{"formula": "BiAgPCl", "sg": "No. 31", "case": "uniaxial [100] strain of -0.75%", "xc": "PBE+D3(BJ)", "lattice parameter along the a axis [Å]": 4.037, "b-axis length [Å]": 10.70, "unit cell dimension c [Å]": 4.277, "crystallographic density D_x [g cm⁻³]": 6.887, "average distance from each atom to its closest neighbor [Å]": 2.553, "smallest first-neighbour distance of bismuth [Å]": 2.710}
{"formula": "Sn2TiSe6", "sg": "No. 164", "xc": "PBE+D3(BJ)", "lattice parameter along the a axis [Å]": 3.736, "unit cell dimension c [Å]": 17.79, "crystallographic density D_x [g cm⁻³]": 5.859, "average distance from each atom to its closest neighbor [Å]": 2.666}
{"formula": "PdTe2", "sg": "No. 164", "case": "at p = 4 GPa", "xc": "r2SCAN", "lattice parameter along the a axis [Å]": 4.018, "unit cell dimension c [Å]": 5.048, "crystallographic density D_x [g cm⁻³]": 8.506, "average distance from each atom to its closest neighbor [Å]": 2.697, "smallest first-neighbour distance of tellurium [Å]": 2.697, "d_max from Te to its first coordination shell [Å]": 2.697, "expt.": "PdTe2 (Cd(OH)2 (C6) type, P-3m1) at ambient pressure: density = 8.3 g/cm³ (single crystal, X-ray density); PdTe2 (Cd(OH)2 type, P-3m1) at ambient pressure: a = 4.037, c = 5.126 Å (293 K, X-ray powder diffraction)"}
{"formula": "Al2VTi3C2", "sg": "No. 156", "case": "(0001) plane strained biaxially by -1%", "xc": "r2SCAN", "lattice parameter along the a axis [Å]": 2.978, "unit cell dimension c [Å]": 13.66, "crystallographic density D_x [g cm⁻³]": 4.314, "average distance from each atom to its closest neighbor [Å]": 2.253, "smallest first-neighbour distance of aluminum [Å]": 2.746, "d_max from Al to its first coordination shell [Å]": 2.978}
{"formula": "β-tridymite SiO2", "sg": "P63/mmc", "xc": "PBE", "lattice parameter along the a axis [Å]": 5.276, "unit cell dimension c [Å]": 8.612, "crystallographic density D_x [g cm⁻³]": 1.922, "average distance from each atom to its closest neighbor [Å]": 1.615, "expt.": "a = 5.046, c = 8.234 Å (β-tridymite), density = 2.2 g/cm³ (high tridymite, high-temperature form)"}
{"formula": "ZnFeSSe", "sg": "No. 8", "xc": "PBE", "lattice parameter along the a axis [Å]": 6.710, "b-axis length [Å]": 3.926, "unit cell dimension c [Å]": 6.736, "crystallographic density D_x [g cm⁻³]": 4.587, "average distance from each atom to its closest neighbor [Å]": 2.352, "lattice angle β of the conventional cell [deg]": 108.6}
{"formula": "Al4In3P3As4", "sg": "No. 160", "case": "at p = 1.5 GPa", "xc": "PBEsol", "lattice parameter along the a axis [Å]": 4.045, "unit cell dimension c [Å]": 69.56, "crystallographic density D_x [g cm⁻³]": 4.270, "average distance from each atom to its closest neighbor [Å]": 2.462, "smallest first-neighbour distance of aluminum [Å]": 2.427, "d_max from Al to its first coordination shell [Å]": 2.465}
{"formula": "Ge7C", "sg": "P3m1", "case": "+0.8% biaxial strain in the (0001) plane", "xc": "r2SCAN", "lattice parameter along the a axis [Å]": 3.856, "unit cell dimension c [Å]": 12.66, "crystallographic density D_x [g cm⁻³]": 5.298, "average distance from each atom to its closest neighbor [Å]": 2.292, "smallest first-neighbour distance of carbon [Å]": 2.015, "d_max from C to its first coordination shell [Å]": 2.300}
{"formula": "MgCu2", "sg": "Fd-3m", "case": "at 20 GPa", "xc": "PBEsol", "lattice parameter along the a axis [Å]": 6.627, "crystallographic density D_x [g cm⁻³]": 6.910, "average distance from each atom to its closest neighbor [Å]": 2.478, "smallest first-neighbour distance of copper [Å]": 2.343, "d_max from Cu to its first coordination shell [Å]": 2.343, "volume change [%]": -12.98, "expt.": "MgCu2 (Fd-3m) at ambient pressure: density = 5.76 g/cm³ (single crystal, 298 K); MgCu2 (cubic Laves, MgCu2 type, Fd-3m) at ambient pressure: a = 7.05 Å"}
{"formula": "aluminate sodalite Al6Cd4O12S", "case": "uniaxial [111] strain of -1%", "xc": "PBE", "lattice parameter along the a axis [Å]": 8.933, "crystallographic density D_x [g cm⁻³]": 3.894, "average distance from each atom to its closest neighbor [Å]": 1.885, "smallest first-neighbour distance of oxygen [Å]": 1.768, "d_max from O to its first coordination shell [Å]": 1.772, "average lateral strain [%]": 0.323, "expt.": "unstrained Al6Cd4O12S (I-43m): a = 8.82 Å (powder)"}
{"formula": "SnGeSi", "sg": "No. 44", "xc": "r2SCAN", "lattice parameter along the a axis [Å]": 4.126, "b-axis length [Å]": 12.51, "unit cell dimension c [Å]": 5.899, "crystallographic density D_x [g cm⁻³]": 4.787, "average distance from each atom to its closest neighbor [Å]": 2.479}
{"formula": "HfZrSi2O8", "sg": "C222", "case": "+0.5% uniaxial strain along [100]", "xc": "PBE", "lattice parameter along the a axis [Å]": 5.333, "b-axis length [Å]": 9.889, "unit cell dimension c [Å]": 5.297, "crystallographic density D_x [g cm⁻³]": 5.395, "average distance from each atom to its closest neighbor [Å]": 1.845, "smallest first-neighbour distance of zirconium [Å]": 2.017}